Formula  Space group  System  Method  Calculated smallest direct gap [eV]  measured
SbTaCl8  No. 3  -  HSE03  2.616  -
WSnO5  No. 6  -  GW (G₀W₀@PBE)  2.419  -
BiTeCl  No. 186  biaxial ε∥ = -0.8%, (0001) plane  DFT-LDA  1.156  BiTeCl (P63mc): band gap = 0.77 eV (an absorption edge that doping may raise slightly, at 5 K, by infrared transmission, on thin flakes)
WO2  No. 194  -  DFT-LDA  1.421  -